How well do first-principles methods describe EuMg2 (P63/mmc)?

Volume. Experiment gives 30.40 Å³/atom (diffraction). Calculations give 29.18 Å³/atom with r2SCAN meta-GGA, 27.91 Å³/atom with DFT (PBEsol), 29.06 Å³/atom with DFT (PBE) and 28.73 Å³/atom with PET-OMat-S (machine-learned potential).

Lattice constant a. Measurements give 6.382 Å (MgZn2 type (C14)), 6.4 Å (diffraction) and 6.388 Å (diffraction). Calculations give 6.22 Å with DFT (PBEsol).

Lattice constant c. Experiment gives 10.322 Å (diffraction). Calculations give 9.996 Å with DFT (PBEsol).